compound & symmetry & experimental value & theory & result \\
\hline
Ag$_{2}$LaAs$_{2}$ & P$\bar{3}$m1 & - & r2SCAN meta-GGA & mass density 7.179 g/cm^3; mean nearest-neighbour (NN) spacing 2.746 Å; a-axis lattice constant 4.385 Å; lattice parameter c 7.006 Å; average Ag-site bond length (4 nearest neighbors) 2.676 Å \\
Mg$_{2}$ZnO$_{3}$ & Immm & - & HSE06 hybrid DFT & mass density 4.741 g/cm^3; mean nearest-neighbour (NN) spacing 2.099 Å; a-axis lattice constant 2.993 Å; unit-cell parameter b 4.226 Å; lattice parameter c 8.971 Å; average Mg-site bond length (6 nearest neighbors) 2.106 Å \\
WMoN & Imma & - & r2SCAN meta-GGA & mass density 13.41 g/cm^3; mean nearest-neighbour (NN) spacing 2.116 Å; a-axis lattice constant 4.186 Å; unit-cell parameter b 4.245 Å; lattice parameter c 8.191 Å; average W-site bond length (3 nearest neighbors) 2.115 Å \\
Ba2InTaO6 & Fm-3m & a = 8.282 Å & HSE06 hybrid DFT & mass density 7.769 g/cm^3; mean nearest-neighbour (NN) spacing 2.192 Å; a-axis lattice constant 8.290 Å; average In-site bond length (6 nearest neighbors) 2.160 Å \\
CaGeO$_{2}$S & P4mm & - & r2SCAN meta-GGA & mass density 3.965 g/cm^3; mean nearest-neighbour (NN) spacing 2.058 Å; a-axis lattice constant 3.632 Å; lattice parameter c 5.611 Å; average Ge-site bond length (4 nearest neighbors) 1.919 Å \\
Pb$_{3}$STe$_{2}$ & P$\bar{3}$m1 & - & r2SCAN meta-GGA & mass density 7.879 g/cm^3; mean nearest-neighbour (NN) spacing 3.140 Å; a-axis lattice constant 4.488 Å; lattice parameter c 10.98 Å; Pb-site bond distance averaged over the first neighbor shell 3.180 Å \\
Sr₂AuN & R3̄m & - & r2SCAN meta-GGA & mass density 6.591 g/cm^3; mean nearest-neighbour (NN) spacing 2.781 Å; a-axis lattice constant 3.885 Å; lattice parameter c 22.33 Å; average Sr-site bond length (3 nearest neighbors) 2.621 Å \\
W$_{2}$Si & I4/mcm & - & r2SCAN meta-GGA & mass density 15.20 g/cm^3; mean nearest-neighbour (NN) spacing 2.514 Å; a-axis lattice constant 5.945 Å; lattice parameter c 4.893 Å; average W-site bond length (15 nearest neighbors) 2.911 Å \\
Al$_{5}$Ge & Cmmm & - & r2SCAN meta-GGA & mass density 3.545 g/cm^3; mean nearest-neighbour (NN) spacing 2.789 Å; a-axis lattice constant 4.094 Å; unit-cell parameter b 12.15 Å; lattice parameter c 3.909 Å; average Ge-site bond length (12 nearest neighbors) 2.857 Å \\
La$_{2}$NiP$_{2}$ & I4/mmm & - & r2SCAN meta-GGA & mass density 5.322 g/cm^3; mean nearest-neighbour (NN) spacing 2.421 Å; a-axis lattice constant 4.221 Å; lattice parameter c 13.96 Å; P-site bond distance averaged over the first neighbor shell 2.128 Å \\
Mn6ZnGaSn4 & P6/mmm & - & DFT (PBEsol) & mass density 7.522 g/cm^3; mean nearest-neighbour (NN) spacing 2.623 Å; a-axis lattice constant 5.196 Å; lattice parameter c 8.871 Å; average Mn-site bond length (10 nearest neighbors) 2.630 Å \\
Ba$_{3}$SrO$_{3}$ & R3m & - & HSE06 hybrid DFT & mass density 4.295 g/cm^3; mean nearest-neighbour (NN) spacing 2.480 Å; a-axis lattice constant 8.393 Å; lattice parameter c 10.41 Å; average distance between Ba and its 3 nearest neighbours 2.562 Å; average distance between Sr and its 3 nearest neighbours 2.432 Å \\
Sr$_{2}$Cu$_{3}$Ge & R$\bar{3}$m & - & DFT (PBEsol) & mass density 6.360 g/cm^3; mean nearest-neighbour (NN) spacing 2.845 Å; a-axis lattice constant 5.511 Å; lattice parameter c 13.06 Å; average Cu-site bond length (12 nearest neighbors) 2.961 Å \\
CoNi2Ru & I4/mmm & - & r2SCAN meta-GGA & mass density 10.36 g/cm^3; mean nearest-neighbour (NN) spacing 2.482 Å; a-axis lattice constant 3.530 Å; lattice parameter c 14.27 Å; average distance between Ni and its 12 nearest neighbours 2.513 Å; average distance between Ru and its 12 nearest neighbours 2.506 Å \\
Ti$_{4}$ZnPd & Cmmm & - & r2SCAN meta-GGA & mass density 6.261 g/cm^3; mean nearest-neighbour (NN) spacing 2.781 Å; a-axis lattice constant 4.148 Å; unit-cell parameter b 11.20 Å; lattice parameter c 4.149 Å; average Zn-site bond length (12 nearest neighbors) 2.832 Å \\
La$_{2}$Cu$_{4}$Zn$_{3}$Hg & C222 & - & DFT (PBEsol) & mass density 8.445 g/cm^3; mean nearest-neighbour (NN) spacing 2.598 Å; a-axis lattice constant 5.708 Å; unit-cell parameter b 10.96 Å; lattice parameter c 5.839 Å; average distance between Zn and its 4 nearest neighbours 2.525 Å \\